DFT results

hexagonal BN, +0.75% biaxial strain in the (0001) plane
functional: GW (G0W0 from PBE)
theoretical smallest valence-to-conduction band gap at the same k-point: 4.870 eV
measured: BN (hexagonal (h-BN), P63/mmc): smallest direct gap = 6.4 eV (film, 300 K, photocurrent spectroscopy)

HfZrTi2O8 (Cm, No. 8), -3% uniaxial strain along [010]
functional: SCAN
theoretical energy band gap: 3.81 eV

GeTiO4 (P-421m, No. 113), on the lattice of GeSiO4
functional: PBEsol
static dielectric constant ε0: 75.9

Y4Sb2Te3 (P-43m, No. 215), at 8 GPa
functional: LDA
theoretical energy band gap: 0.00 eV

chalcopyrite MgSiN2 (I-42d, No. 122)
functional: PET-OMAD-S+D3(BJ) (machine-learned potential)
lowest q = 0 optical phonon frequency ν_opt (minus sign if imaginary): 293.4 1/cm

HfGe2SiO8 (Cmmm, No. 65), +3.6% uniaxial strain along [010], other dimensions held
functional: PBEsol
average nearest-neighbor distance: 1.871 Å
distance from hafnium to the closest atom in its first coordination shell: 2.035 Å
distance from Hf to its farthest first-shell neighbor: 2.112 Å

Fe3PtPd4Ni4 (Pmm2, No. 25)
functional: MACE-MPA-0 (machine-learned potential)
lowest q = 0 optical phonon frequency ν_opt (minus sign if imaginary): 78.29 1/cm

GaS, freestanding sheet, +4.5% biaxial strain in its plane
functional: LDA
theoretical energy band gap: 1.23 eV

Al5Ga3 (C2/m)
functional: PBE
remark: doubtful: it includes the strain energy of another functional's geometry
enthalpy of formation: 0.04 eV per atom

InGaP2 (P3m1, No. 156), P3m1 order with 25% unlike pairs
functional: LDA
theoretical energy band gap: 0.64 eV
measured: Ga0.5In0.5P (alloy, F-43m): band gap = 1.9 eV (298 K, direct, random alloy (disordered Ga/In))

Nb3Al5 (Pmmm, No. 47), +0.75% biaxial strain in the (001) plane
functional: PBEsol
atomic volume: 16.2 Å^3/atom

BiSeBr (Pnma, No. 62), on the lattice of BiSBr
functional: PBEsol+D3
CBM effective mass: 0.28 m_e